Calculated properties

Crystal, Symmetry, Case, Method, Remark, Result, experiment
B2 PdCu, Pm-3m, -, PBE, -, volume 13.7 Å³ per atom, volume 13.34 Å³/atom (diffraction)
Bi2O2Se, I4/mmm, "+2.25% biaxial strain in the (001) plane, other dimensions held", PET-OMAD-S (machine-learned potential), -, "energy relative to the unstrained cell 14.52 meV/atom; mean in-plane stress, positive in tension 5.172 GPa", -
C, Fd-3m, -, GW (G0W0 from PBE), -, theoretical smallest direct gap 7.385 eV, smallest direct gap 7.3 eV (diamond)
Na2In, I4/mcm, -, r²SCAN, -, volume 31.7 Å³ per atom, -
2H-LiNbS2, P6_3/mmc, 12 GPa, PBEsol, -, hole mass (harmonic mean over directions) 0.506 m_e, -
Ba2ZnMoO6, Fm-3m, -, PET-OMAD-S (machine-learned potential), -, volume 13.2 Å³ per atom, -
Nb6SnPb, Pm-3, -, r²SCAN, -, density 9.713 g/cm³; mean distance to the nearest neighbour 2.707 Å; lattice constant a 5.325 Å; mean distance from Sn to its 12 nearest neighbours 2.967 Å; mean distance from Pb to its 12 nearest neighbours 2.987 Å, -
BN, F-43m, -, HSE03, -, theoretical band gap 5.55 eV, "band gap 6.0 eV (cubic (zincblende), indirect)"
NaCl-type LiI, -, "(001) biaxial strain, ε = +0.75%", PBE+D3, -, volume 26.8 Å³ per atom, unstrained LiI (Fm-3m): volume 27.00 Å³/atom (diffraction)
CuNiAl3, P3m1, -, PBEsol, without LO-TO splitting, highest zone-center phonon frequency 386 cm⁻¹, -
C15 LaPt2, Fd-3m, -, PET-MAD-S 1.6 (machine-learned potential), -, bulk modulus 128 GPa, -
Ti2NbRu3, P4/mmm, -, PET-OMAD-S (machine-learned potential), without LO-TO splitting, highest zone-center phonon frequency 338 cm⁻¹, -
MoCu2Al, F-43m, -, WC, -, volume 13.3 Å³ per atom, -
LiZnN, F-43m, +3% biaxial strain in the (111) plane, PET-OMAD-S+D3(BJ) (machine-learned potential), -, volume 9.6 Å³ per atom, unstrained LiZnN (F-43m): volume 9.67 Å³/atom (diffraction)
LiTlO2, I41/amd, on the lattice of LiScO2, r²SCAN, -, density of states within about 0.2 eV of the Fermi level 0.047 states/eV per atom, -
Ti2CSn MAX phase, -, -1% [0001] uniaxial strain, LDA, -, theoretical band gap 0.00 eV, -
InBN2, P-4m2, "(001) biaxial strain, ε = +1%", B3LYP, -, theoretical band gap 2.49 eV, -
CdZnSSe, P3m1, -, PBEsol, -, volume 23.5 Å³ per atom, -
ZnSiN2, R3m, "(0001) in-plane biaxial strain of +1.5%, no out-of-plane cell relaxation", PBE+D3(BJ), -, theoretical band gap 0.57 eV, -
Ga2AlP2As, P3m1, -, GFN1-xTB (tight binding), -, shear modulus (Hill average) 32.10 GPa; Young's modulus (Hill average) 81.78 GPa; elastic constant C11 109.6 GPa; elastic constant C12 41.86 GPa; elastic constant C13 30.67 GPa; elastic constant C33 116.8 GPa, -
CsCl-type IrAl, -, -, PBEsol, doubtful, density of states within about 0.2 eV of the Fermi level 0.266 states/eV per atom, -
cubic HgF2, -, -2.4% [111] uniaxial strain, GW (G0W0 from PBE), -, theoretical smallest direct gap 2.579 eV, -
TiCuAl, P3m1, -, PET-OMAD-S (machine-learned potential), -, volume 14.3 Å³ per atom, -
LaNi2B2C, I4/mmm, -, MACE-MPA-0 (machine-learned potential), -, volume 11.8 Å³ per atom, -